Crystal; Space group; Theory; Result; measured
ordered W₀.₈₇₅Mo₀.₁₂₅Se₂; No. 187; r2SCAN+rVV10; energy separation between the two highest valence bands 0.40 eV; -
AgAu₂Zn₃; No. 65; r2SCAN; "R(450 nm) 62 %; R(550 nm) 69 %; R(633 nm) 77 %; R(650 nm) 79 %"; -
MoNiPt₁₄; No. 123; r2SCAN; absolute local spin moment on Ni including SOC 1.11 μB; -
ordered CdTe₀.₂₅Se₀.₂₅S₀.₅; No. 121; r2SCAN + SOC; "split-off energy Δso 0.38 eV; SOC-induced valence-band spin splitting 0.00 meV; conduction-electron spin splitting 0.00 meV"; -
LaRh2Al2; P4/nmm; r2SCAN; product of resistivity and electron mean free path along the least favourable axis 29.5 ×10⁻¹⁶ Ω m²; -
PdAlF6; P-1; r2SCAN; "E_hull 74 meV atom⁻¹; cohesive energy of the solid 4.22 eV per atom; crystal density 4.47 g cm⁻³"; -
CuZnP2O7; P-1; r2SCAN shifted to the HSE06 gap; "long-wavelength refractive index 1.72; high-frequency dielectric constant 2.95; RI at 589 nm 1.74; optical birefringence (λ → ∞) 0.117; birefringence Δn at 589 nm 0.135; Abbe no. 40"; -
Ag₄CaMg₆; No. 187; r2SCAN; "imaginary dielectric function ε2 (interband only) at 3 eV 5.0; imaginary dielectric function ε2 (interband only) at 5 eV 2.2"; -
K₂Li₂O₇P₂; No. 15; r2SCAN; energy separation between the two highest valence bands 0.00 eV; -
GeNa₂O₅Zr; No. 14; r2SCAN; atomic volume 13.2 Å3/atom; volume = 13.09 Å³/atom (diffraction)
FePd₃; No. 139; r2SCAN; "average Fe Bader charge 0.83 e; average Pd Bader charge -0.28 e"; -
O₈Te₂Tl₂U; No. 2; r2SCAN + SOC; "SOC-induced valence-band spin splitting 0.00 meV; valence-band linear Rashba/Dresselhaus spin-splitting coefficient 0.00 eV Å; conduction-electron spin splitting 0.00 meV; spin-splitting parameter α of the conduction band 0.00 eV Å"; -